Simulation summary

Ga3N2As in R3 was studied in r2SCAN, where its volume equals 14.8 Å³ per atom.
In experiments on CuScS2 (P3m1), the volume is 18.40 Å³/atom (diffraction). the copper scandium sulfide CuScS<sub>2</sub> in #115 was studied in PET-OMat-S (machine-learned potential), where its volume equals 21.2 Å³ per atom.